Formula	Space group	System	Method	Remark	Result	experimental value
AuBi	P6₃/mmc	-	PBEsol	-	density of states within about 0.2 eV of the Fermi level 0.387 states/eV per atom; shear modulus (Hill average) 21.00 GPa; Young's modulus (Hill average) 58.49 GPa; elastic constant C11 109.5 GPa; elastic constant C12 87.46 GPa; elastic constant C13 67.00 GPa	-
Ti₃PbO	Pm3̄m	-	rVV10+SOC	-	density of states within about 0.2 eV of the Fermi level 1.192 states/eV per atom; largest spin moment on one atom 0.489 μB; largest orbital moment on one atom, in size 0.011 μB	-
B2 TiRu	Pm3̄m	+2.25% [110]/[001] shear strain	r²SCAN	-	density of states within about 0.2 eV of the Fermi level 0.223 states/eV per atom; mean Fermi velocity 7.446 10⁵ m/s; energy relative to the unstrained cell 2.158 meV/atom; shear stress 2.060 GPa	-
MnCr2Co3	C2/m	on the lattice of MnPt2Co3	PBEsol	doubtful	density of states within about 0.2 eV of the Fermi level 1.383 states/eV per atom; spin polarisation near the Fermi level -33.44 %; largest spin moment on one atom 2.496 μB	-
SbTeSe₃	P2₁/m	at 1.5 GPa	r²SCAN	doubtful: the cell's symmetry or starting geometry may have kept it from a lower structure	density of states within about 0.2 eV of the Fermi level 0.363 states/eV per atom	-
PtZn8	I4/mmm	+2% biaxial strain in the (001) plane	PBEsol	-	density of states within about 0.2 eV of the Fermi level 0.265 states/eV per atom; mean in-plane stress, positive in tension 2.269 GPa	-
Ti₂MnPt₂CuIn₂	P4̄m2	-	HSEsol	doubtful: the cell isn't fully relaxed	density of states within about 0.2 eV of the Fermi level 0.359 states/eV per atom; spin polarisation near the Fermi level -52.91 %; largest spin moment on one atom 4.237 μB	-
CaCu₆Ge₂	P4/mmm	-	rMS-RPBEl	-	density of states within about 0.2 eV of the Fermi level 0.285 states/eV per atom	-
Cd2LuPt	Cmcm	-	AM05	-	density of states within about 0.2 eV of the Fermi level 0.442 states/eV per atom	-
Zr₂Co₂Ag	P4/mbm	-	PBEsol	-	density of states within about 0.2 eV of the Fermi level 0.943 states/eV per atom; shear modulus (Hill average) 53.32 GPa; Young's modulus (Hill average) 143.4 GPa; elastic constant C11 217.7 GPa; elastic constant C12 117.6 GPa; elastic constant C13 131.7 GPa	-
WPt5	P4/mmm	-	LDA	-	density of states within about 0.2 eV of the Fermi level 1.195 states/eV per atom	-
V₃B₂	P4/mbm	+0.8% isotropic strain within the (001) plane	PBEsol	-	density of states within about 0.2 eV of the Fermi level 0.393 states/eV per atom; energy relative to the unstrained cell 2.112 meV/atom; mean in-plane stress, positive in tension 4.444 GPa	-
NbWCN	P3m1	at 3 GPa	LDA	-	density of states within about 0.2 eV of the Fermi level 0.452 states/eV per atom	-
YbPd₂Pt	P4/mmm	-	r2SCAN+D3(BJ)-ATM	doubtful: the average over energy may be far from the value at the Fermi level itself, and can even change the other way	density of states within about 0.2 eV of the Fermi level 4.412 states/eV per atom	-
Au₂In₄Sb	I4mm	-	PBEsol	-	density of states within about 0.2 eV of the Fermi level 0.399 states/eV per atom	-
Hf2Ir3Ni3	Pmmm	-0.75% biaxial strain in the (010) plane	MS-PBEl	-	density of states within about 0.2 eV of the Fermi level 0.773 states/eV per atom	-
Ti2TaC	P63/mmc	-	r²SCAN	-	density of states within about 0.2 eV of the Fermi level 0.865 states/eV per atom	-
fct CoPt	-	-1.5% isotropic strain within the (001) plane	PBEsol+SOC	-	density of states within about 0.2 eV of the Fermi level 1.065 states/eV per atom; largest spin moment on one atom 1.753 μB; largest orbital moment on one atom, in size 0.088 μB	CoPt (P4/mmm): ordered moment = 1.7 μB (for Co, on a powder)
FeIr₄Zn₂Sn	P4/mmm	-	PBEsol+SOC	-	density of states within about 0.2 eV of the Fermi level 0.270 states/eV per atom; largest spin moment on one atom 3.136 μB; largest orbital moment on one atom, in size 0.083 μB	-
Ti2CoPtSi2	R3m	-	PBEsol	-	density of states within about 0.2 eV of the Fermi level 0.652 states/eV per atom	-
CrRu₂Ir₆	C2/m	-	HSEsol	-	density of states within about 0.2 eV of the Fermi level 0.656 states/eV per atom	-
Hf2Pt2Co2ZnGa	P-4m2	+2.25% uniaxial strain along [110]	optB88-vdW	-	density of states within about 0.2 eV of the Fermi level 0.596 states/eV per atom; spin polarisation near the Fermi level -8.89 %; largest spin moment on one atom 0.798 μB	-
TiNb6Pb	Amm2	on the lattice of TiNb6Ga	r²SCAN	-	density of states within about 0.2 eV of the Fermi level 0.948 states/eV per atom	-
CsCrO₂	Fd3̄m	-	PBEsol+SOC	-	density of states within about 0.2 eV of the Fermi level 0.477 states/eV per atom; largest spin moment on one atom 2.725 μB; largest orbital moment on one atom, in size 0.032 μB	-